DFT results

PtCoMnMg (F4̄3m), using the MgMnRhPt cell parameters; r2SCAN; elastic Debye temperature: 310.2 K
SnInO₃ (P3̄1m), ε_biax = -0.8% in the (0001) plane; PBEsol; median energy of the optical transitions: 5.676 eV; energy relative to the unstrained cell: 1.271 meV/atom; mean in-plane stress, positive in tension: -1.409 GPa
cubic titanium(III) fluoride; r2SCAN; elastic constant C12: 30.58 GPa; elastic constant C44: 13.31 GPa; largest spin moment on one atom: 0.929 μB; Poisson's ratio (Hill average): 0.345; longitudinal speed of sound in a polycrystal: 7.568 km/s; transverse speed of sound in a polycrystal: 3.681 km/s
Fe2S3 (R-3); PBEsol; formation energy: -0.5 eV/atom
WBaN₃ (C2/m); LDA (remark: doubtful: it includes the strain energy of another functional's geometry); formation energy: -1.2 eV/atom
C₆HCl₂N₃O₆ (C2); r2SCAN+rVV10 (remark: doubtful); mean electron effective mass: 6.50 m_e
MgAl2GeO6 (R3); PBEsol; formation energy: -2.7 eV/atom
Ag2HgGeS2Se2 (Fmm2); SevenNet-0 (machine-learned potential); shear modulus (Hill average): 9.85 GPa; Young's modulus (Hill average): 27.53 GPa; Poisson's ratio (Hill average): 0.398; longitudinal speed of sound in a polycrystal: 3.191 km/s; transverse speed of sound in a polycrystal: 1.312 km/s; elastic Debye temperature: 149.6 K
Co₆CrY (P4/mmm); LDA (remark: doubtful); bulk modulus: 215 GPa
C₄H₄N₆S₂ (C2/c), at a pressure of 8 GPa; HSE06+D3(BJ) (remark: doubtful: the cell isn't fully relaxed); volume: 9 Å³/atom; vs expt.: C4H4N6S2 (C2/c) at ambient pressure: volume 11.82 Å³/atom (293 K, diffraction)
BaAl4 (I4/mmm), +0.75% biaxial strain in the (001) plane; SCAN; density of states within about 0.2 eV of the Fermi level: 0.265 states/eV per atom; energy relative to the unstrained cell: 0.706 meV/atom; mean in-plane stress, positive in tension: 0.730 GPa
MnSe (manganese(II) selenide) (P3̄m1), ε_biax = +1% in the (0001) plane; r2SCAN+rVV10; strain normal to the (0001) plane: -0.639 %
Ni₃Pd₂Co₂ (Cm); EAM (force field); bulk modulus: 159 GPa
Sr2ZrPdO6 (P4/mmm), P4/mmm order with 67% unlike pairs; PBEsol; density of states within about 0.4 eV of the Fermi level: 0.364 states/eV per atom; energy relative to the Fm-3m order: 42.94 meV/atom
VTiMo₂Se₈ (Pmm2); rVV10; net magnetic moment: 0.1 μB/atom
ordered Ta₀.₂₅Nb₀.₇₅As₀.₂₅P₀.₇₅ (Cm), ε_biax = -1.5% in the (001) plane; PBEsol; volume: 16 Å³/atom